First-principles data

PET-OMAD-S (machine-learned potential) predicts that Mn3Ni (Pm-3m, #221) has an aggregate compressional wave velocity VP of 7.419 km s⁻¹, a transverse wave speed cT in a polycrystalline solid of 4.237 km s⁻¹ and a θD^el of 646.4 K.
PET-OMat-S (machine-learned potential) gives Ti3InB (Pm-3m, #221) an aggregate compressional wave velocity VP of 6.675 km s⁻¹, a transverse wave speed cT in a polycrystalline solid of 4.051 km s⁻¹ and a θD^el of 526.0 K.
PBEsol predicts that ScZrCuZn (P4mm, #99) has an aggregate compressional wave velocity VP of 4.699 km s⁻¹, a transverse wave speed cT in a polycrystalline solid of 2.083 km s⁻¹ and a θD^el of 270.8 K.
PBEsol gives Mg2ScWSO5 (P1, #1) an aggregate compressional wave velocity VP of 6.405 km s⁻¹, a transverse wave speed cT in a polycrystalline solid of 3.270 km s⁻¹ and a θD^el of 473.3 K.
SevenNet-l3i5 (machine-learned potential) gives YZrCu2 (Fm-3m, #225) an aggregate compressional wave velocity VP of 4.262 km s⁻¹, a transverse wave speed cT in a polycrystalline solid of 1.958 km s⁻¹ and a θD^el of 245.8 K.
r2SCAN predicts that Ba2Pd2Si3Ge3 (C2, #5) has an aggregate compressional wave velocity VP of 4.692 km s⁻¹, a transverse wave speed cT in a polycrystalline solid of 2.634 km s⁻¹ and a θD^el of 317.3 K.
SevenNet-0 (machine-learned potential) gives LiPbIrH6 (F-43m, #216) (remark: doubtful: the cell is unstable against strain in DFT) an aggregate compressional wave velocity VP of 2.776 km s⁻¹, a transverse wave speed cT in a polycrystalline solid of 1.073 km s⁻¹ and a θD^el of 166.6 K.
MACE-MPA-0 (machine-learned potential) predicts that PtGe2 (Fm-3m) has an aggregate compressional wave velocity VP of 3.957 km s⁻¹, a transverse wave speed cT in a polycrystalline solid of 1.701 km s⁻¹ and a θD^el of 215.9 K.
PBEsol gives GaAl3P3N (Pmm2, #25) an aggregate compressional wave velocity VP of 7.503 km s⁻¹, a transverse wave speed cT in a polycrystalline solid of 4.180 km s⁻¹ and a θD^el of 536.2 K.
r2SCAN predicts that Ba2SrSi6 (R-3, #148) has an aggregate compressional wave velocity VP of 5.256 km s⁻¹, a transverse wave speed cT in a polycrystalline solid of 3.157 km s⁻¹ and a θD^el of 356.1 K.
PBEsol gives Rb2KPdCl5F (Cm, #8) an aggregate compressional wave velocity VP of 2.922 km s⁻¹, a transverse wave speed cT in a polycrystalline solid of 1.244 km s⁻¹ and a θD^el of 140.2 K.
r2SCAN predicts that palladium ditelluride (PdTe2) (Pa-3, #205) has an aggregate compressional wave velocity VP of 3.640 km s⁻¹, a transverse wave speed cT in a polycrystalline solid of 1.679 km s⁻¹ and a θD^el of 193.3 K. In the lab, PdTe2 (CdI2-type 1T, P-3m1) shows a Debye temperature of 207 K (single crystal, calorimetric, specific heat).
PBEsol predicts that Co2Al2SnSi (Imma) has an aggregate compressional wave velocity VP of 6.014 km s⁻¹, a transverse wave speed cT in a polycrystalline solid of 3.358 km s⁻¹ and a θD^el of 454.1 K.
PBEsol gives Ti3CN2 (Immm, #71) an aggregate compressional wave velocity VP of 10.28 km s⁻¹, a transverse wave speed cT in a polycrystalline solid of 6.222 km s⁻¹ and a θD^el of 967.5 K.
PBEsol gives Cd4MgZnSe5Te (Cm, #8) an aggregate compressional wave velocity VP of 3.665 km s⁻¹, a transverse wave speed cT in a polycrystalline solid of 1.722 km s⁻¹ and a θD^el of 190.5 K.
AM05 predicts that SrCaAgSb (F-43m, #216) has an aggregate compressional wave velocity VP of 3.712 km s⁻¹, a transverse wave speed cT in a polycrystalline solid of 2.174 km s⁻¹ and a θD^el of 235.9 K.
PET-MAD-S 1.6 (machine-learned potential) predicts that NaSrP (F-43m, #216) has an aggregate compressional wave velocity VP of 4.796 km s⁻¹, a transverse wave speed cT in a polycrystalline solid of 2.743 km s⁻¹ and a θD^el of 295.2 K.
PBEsol gives SnPtO4 (Fdd2, #43) an aggregate compressional wave velocity VP of 4.575 km s⁻¹, a transverse wave speed cT in a polycrystalline solid of 2.879 km s⁻¹ and a θD^el of 418.2 K.
MACE-MPA-0 (machine-learned potential) predicts that ReMn2Ga (Fm-3m, #225) has an aggregate compressional wave velocity VP of 5.091 km s⁻¹, a transverse wave speed cT in a polycrystalline solid of 2.369 km s⁻¹ and a θD^el of 336.9 K.
PBEsol gives NbZrW (Imma) an aggregate compressional wave velocity VP of 4.794 km s⁻¹, a transverse wave speed cT in a polycrystalline solid of 2.270 km s⁻¹ and a θD^el of 286.0 K.
SevenNet-0 (machine-learned potential) gives Gd3ScO (Pm-3m, #221) (remark: not the ground state) an aggregate compressional wave velocity VP of 3.524 km s⁻¹, a transverse wave speed cT in a polycrystalline solid of 1.797 km s⁻¹ and a θD^el of 208.2 K.
PBEsol predicts that CsRb3Na4Se2Te2 (I4mm) has an aggregate compressional wave velocity VP of 2.943 km s⁻¹, a transverse wave speed cT in a polycrystalline solid of 1.633 km s⁻¹ and a θD^el of 167.2 K.
PET-MAD-S 1.6 (machine-learned potential) gives Pd7In (Fm-3m, #225) an aggregate compressional wave velocity VP of 4.282 km s⁻¹, a transverse wave speed cT in a polycrystalline solid of 1.909 km s⁻¹ and a θD^el of 257.8 K.
SG4 gives SrCaB4C4 (I422, #97) an aggregate compressional wave velocity VP of 9.000 km s⁻¹, a transverse wave speed cT in a polycrystalline solid of 5.428 km s⁻¹ and a θD^el of 803.2 K.